Compound & Symmetry & Case & Theory & Remark & Volume [Å³ per atom] & experiment \\
\hline
MgHf$_{2}$N & R-3m & started as C2/m & PBEsol & - & 16.8 & - \\
Ba5N2SeS & Cm & - & PBEsol & - & 29.3 & - \\
MgLa$_{2}$SiSe$_{6}$ & R-3 & - & PBEsol & - & 23.6 & - \\
Fe$_{4}$Pt & I4/m & spins parallel & AM05 & - & 12.1 & - \\
RhNi$_{3}$Al$_{4}$ & P4/mmm & - & r2SCAN & - & 12.2 & - \\
Ni$_{7}$AlGe$_{2}$ & I4/mmm & - & MACE-MPA-0 (machine-learned potential) & - & 12.7 & - \\
C18H8N4Te2 & C2/m & -2% biaxial strain in the (001) plane & rVV10 & - & 10.7 & - \\
Cd$_{5}$Hg$_{2}$Te$_{7}$ & R3m & -1.5% biaxial strain in the (0001) plane & PBEsol & - & 33.7 & - \\
PdAg3Au3In5 & P3m1 & - & LDA & - & 20.4 & - \\
MgAu2F12 & P-4m2 & at 0.5 GPa & LDA & - & 13.7 & - \\
HfSn$_{4}$S$_{4}$Se$_{6}$ & P3m1 & +1% biaxial strain in the (0001) plane & r2SCAN+D3(BJ) & - & 25.1 & - \\
MnFeCoNi & I-4m2 & at 3 GPa & MEAM (force field) & - & 11.4 & - \\
YLiO$_{2}$ & P6$_{3}$/mmc & - & LDA & - & 14.4 & YLiO2 (P21/c): volume 12.87 Å³/atom (diffraction) \\
KCu4S3 & P4/mmm & -1% biaxial strain in the (001) plane & HSE03 & - & 17.6 & - \\
Ta3C4 & Immm & - & r2SCAN & doubtful: the cell's symmetry or starting geometry may have kept it from a lower structure & 10.4 & - \\
TaV$_{2}$ & Cmmm & +1.6% uniaxial strain along [100] & r2SCAN & - & 15.0 & unstrained TaV2 (Fd-3m): volume 15.29 Å³/atom (diffraction) \\
TiNi$_{3}$SiGe & P-6m2 & - & r2SCAN & - & 12.4 & - \\
TaPt2Ni & I4/mmm & +3% uniaxial strain along [001] & MACE-MPA-0 (machine-learned potential) & - & 15.0 & - \\
TiNbAl$_{6}$ & Cmme & - & r2SCAN-L & - & 15.6 & - \\
In5AsSb4 & R-3m & at 4 GPa & PET-MAD-S 1.6 (machine-learned potential) & - & 25.3 & - \\
GeSn6C & Amm2 & - & PBEsol & - & 27.9 & - \\
KBe$_{4}$As$_{2}$P & C2/m & - & TM & - & 16.2 & - \\
WSi$_{2}$ & Pnma & -0.8% biaxial strain in the (001) plane & LDA & - & 13.7 & unstrained WSi2 (I4/mmm): volume 13.48 Å³/atom (diffraction) \\
Zr$_{4}$N$_{5}$ & C2/m & - & MACE-MPA-0 (machine-learned potential) & - & 13.3 & - \\
W$_{4}$Ru$_{2}$CoCu & Amm2 & +2% uniaxial strain along [001] & MACE-MPA-0 (machine-learned potential) & - & 14.4 & - \\
ZrIrSi & P2$_{1}$/m & - & PET-OMAD-S (machine-learned potential) & - & 15.8 & - \\
MnFe$_{4}$Pd$_{4}$Ni & P4mm & - & PET-OMat-S (machine-learned potential) & - & 13.5 & - \\
BaFeSO$_{6}$ & P312 & - & r2SCAN & - & 12.6 & - \\
AlGaPbBr$_{6}$ & R3 & +1% uniaxial strain along [11-20] & r2SCAN+D3(BJ) & - & 33.6 & - \\
TiMoN2 & P63/mmc & - & PBEsol & - & 9.6 & - \\
YbLa$_{2}$O$_{4}$I & P4/mmm & +1% biaxial strain in the (001) plane & PBEsol & - & 19.0 & - \\
tetragonal Ba₂RuHgN & P4/mmm, #123 & - & BEEF-vdW & - & 26.7 & - \\